Computed values

Compound; Space group; Case; Method; Result; experimental value
triclinic InSb2Se; No. 2; -; PBEsol; E_form -0.15 eV atom⁻¹; -
rhombohedral Sc2AsTe; No. 166; -; r2SCAN; "electronic DOS in a window of about ±0.2 eV centered on the Fermi energy 0.462 states/eV per atom; average Fermi velocity 4.711 10⁵ m/s"; -
monoclinic BeMg3Te4; No. 8; -0.5% uniaxial strain along [010]; HSE06; calculated lowest direct bandgap 3.101 eV; -
rhombohedral ZnIn4N4S; No. 160; +2% biaxial strain in the (0001) plane; PBEsol; atomic volume 16.6 Å^3/atom; -
monoclinic Ga3SiCN3; No. 6; -; PET-OMat-S (machine-learned potential); atomic volume 11.3 Å^3/atom; -
hexagonal SrPtZn; No. 187; -; r2SCAN; "phonon contribution to the basal-plane electrical resistivity at 300 K 8.987 μΩ-cm; 300 K lattice-scattering resistivity along c 22.52 μΩ-cm; electron-phonon coupling strength λ 0.249; conduction-electron mean free path at 300 K 15.17 nm"; -
monoclinic CuYO2; No. 12; -; HSE06; "lattice parameter a 3.523 Å; c 17.12 Å; density 4.995 g/cc; avg. NN distance rNN 1.939 Å; mean bond length at the Y site for 6-fold coordination 2.279 Å"; -
hexagonal close-packed Ir; -; +2.4% biaxial strain in the (11-20) plane; OFR2; atomic volume 14.7 Å^3/atom; unstrained Ir (Fm-3m): volume 14.15 Å³/atom (diffraction)